Computed values

| Crystal | Symmetry | System | Functional | Result | observed |
|---|---|---|---|---|---|
| Hg2Mo2O7 | P-1 | - | DFT-r2SCAN | length of lattice vector a 7.075 Å; cell length b 7.172 Å; c-axis length 8.172 Å | - |
| cubic Ir₃Cr | Pm3̄m | - | DFT-PBEsol | length of lattice vector a 3.776 Å | a = 3.801 Å (α', ordered Cu3Au type) |
| tetragonal HgAg₂GeTe₄ | I4̄ | - | DFT-r2SCAN | length of lattice vector a 6.430 Å; c-axis length 12.52 Å | - |
| tetragonal ZnCu₂Au | I4̄m2 | - | DFT-r2SCAN | length of lattice vector a 3.777 Å; c-axis length 7.585 Å; D_calc 11.95 g cm⁻³; nearest-neighbor distance averaged over all atoms 2.671 Å; smallest interatomic separation 2.671 Å | - |
| tetragonal Al₂Ru | I4/mmm | - | DFT-r2SCAN | length of lattice vector a 3.121 Å; c-axis length 8.447 Å | - |
| L21 AlNi₂V | - | Zn_Al, site fraction 1/8 | DFT-r2SCAN | length of lattice vector a 5.744 Å; doped-site bond distance d_avg, averaged over the 8 nearest neighbours 2.526 Å; atomic volume change ΔΩ/Ω_0 -0.232 % | - |
| SnSi6 | R3m | Ga substituting for Si (site 7 of 12), 2.08% Ga | DFT-r2SCAN | length of lattice vector a 3.953 Å; c-axis length 68.44 Å; doped-site bond distance d_avg, averaged over the 4 nearest neighbours 2.402 Å; atomic volume change ΔΩ/Ω_0 0.081 % | - |
| rhombohedral TaLaBa₂O₆ | R3̄ | Hf_La, site fraction 1/4 | DFT-r2SCAN | length of lattice vector a 6.064 Å; c-axis length 14.74 Å; doped-site bond distance d_avg, averaged over the 6 nearest neighbours 2.159 Å; atomic volume change ΔΩ/Ω_0 -3.406 % | - |
| trigonal stannous bromide | P3̄m1 | - | r2SCAN+rVV10 | length of lattice vector a 4.303 Å; c-axis length 6.326 Å; D_calc 4.559 g cm⁻³; nearest-neighbor distance averaged over all atoms 2.996 Å; mean interlayer distance 6.325 Å | SnBr2 (Pnma): density = 4.923 g/cm³ |
| Zr₂HfS₃Se₃ | - | As_S in a sheet, site fraction 1/12 | DFT-r2SCAN | length of lattice vector a 6.456 Å; vertical distance between the top and bottom atoms 3.247 Å; doped-site bond distance d_avg, averaged over the 3 nearest neighbours 2.638 Å; relative change in area per atom -0.525 % | - |
| CaPdIn5 | P4/mmm | Mg substituting for In (11-fold site), 1 in 20 | DFT-r2SCAN | length of lattice vector a 4.698 Å; c-axis length 7.491 Å; doped-site bond distance d_avg, averaged over the 11 nearest neighbours 3.154 Å; atomic volume change ΔΩ/Ω_0 -0.695 % | - |
| monoclinic H₂MnP₂O₇ | C2/c | Au_Mn, site fraction 1/4 | DFT-r2SCAN | length of lattice vector a 7.147 Å; cell length b 7.846 Å; c-axis length 9.613 Å; doped-site bond distance d_avg, averaged over the 6 nearest neighbours 2.559 Å; atomic volume change ΔΩ/Ω_0 2.461 % | - |
| tetragonal In₄La₃Ge | I4/mcm | Sb_Ge, site fraction 1/4 | DFT-r2SCAN | length of lattice vector a 8.700 Å; c-axis length 12.24 Å; doped-site bond distance d_avg, averaged over the 6 nearest neighbours 3.251 Å; atomic volume change ΔΩ/Ω_0 0.996 % | - |
| Rb2VMnF6 | Fm-3m | Ti substituting for V, 1 in 4 | DFT-r2SCAN | length of lattice vector a 8.416 Å; doped-site bond distance d_avg, averaged over the 6 nearest neighbours 2.104 Å; atomic volume change ΔΩ/Ω_0 0.546 % | - |
| LiO | C2/m | Mg substituting for Li, 12.5% Mg | DFT-HSE06 | length of lattice vector a 5.663 Å; cell length b 3.493 Å; c-axis length 4.018 Å; doped-site bond distance d_avg, averaged over the 5 nearest neighbours 2.020 Å; atomic volume change ΔΩ/Ω_0 6.309 % | - |
| trigonal Si₆Ge₅S | P3m1 | dopants far apart | DFT-r2SCAN | length of lattice vector a 7.867 Å; c-axis length 9.596 Å; shortest S–S distance 4.724 Å | - |
| orthorhombic ThCaBr₆ | Pmma | - | r2SCAN+D3(BJ) | length of lattice vector a 9.089 Å; cell length b 4.204 Å; c-axis length 12.24 Å; D_calc 5.337 g cm⁻³; nearest-neighbor distance averaged over all atoms 2.969 Å | - |
| monoclinic barium iridate | C2/c | - | DFT-r2SCAN | length of lattice vector a 5.740 Å; cell length b 9.919 Å; c-axis length 14.39 Å; lattice angle β of the conventional cell 91.67 ° | a = 5.746, b = 9.929, c = 14.343 Å (6-layer polytype, polycrystal, powder X-ray diffraction, on the paper's own axes) |
| rhombohedral CrIn₂ScO₆ | R3 | Mg_Cr, site fraction 1/4 | DFT-r2SCAN | length of lattice vector a 5.330 Å; c-axis length 14.18 Å; doped-site bond distance d_avg, averaged over the 6 nearest neighbours 2.095 Å; atomic volume change ΔΩ/Ω_0 0.080 % | - |
| tetragonal NiCo₃Si₄ | P4/mmm | Zn_Co (site 3 of 3), site fraction 1/12 | DFT-PBEsol | length of lattice vector a 3.946 Å; c-axis length 5.559 Å; doped-site bond distance d_avg, averaged over the 8 nearest neighbours 2.515 Å; atomic volume change ΔΩ/Ω_0 1.762 % | - |
| 2H-tungsten diselenide | - | C_Se, site fraction 1/16 | r2SCAN+D3(BJ) | length of lattice vector a 3.289 Å; c-axis length 13.03 Å; doped-site bond distance d_avg, averaged over the 3 nearest neighbours 2.021 Å; atomic volume change ΔΩ/Ω_0 -0.826 % | - |
| In6Ga2P2As5Te | P3m1 | far pair | DFT-r2SCAN | length of lattice vector a 8.583 Å; c-axis length 13.82 Å; shortest Te–Te distance 5.849 Å | - |
| MnFe3PtNi3 | Imm2 | - | DFT-r2SCAN | length of lattice vector a 3.710 Å; cell length b 3.726 Å; c-axis length 14.12 Å; D_calc 10.10 g cm⁻³; nearest-neighbor distance averaged over all atoms 2.528 Å; smallest interatomic separation 2.500 Å | - |
| BiNbO4 | C2/c | Sn substituting for Nb, 1 in 4 | DFT-r2SCAN | length of lattice vector a 7.165 Å; cell length b 11.23 Å; c-axis length 5.117 Å; doped-site bond distance d_avg, averaged over the 4 nearest neighbours 2.027 Å; atomic volume change ΔΩ/Ω_0 -0.307 % | - |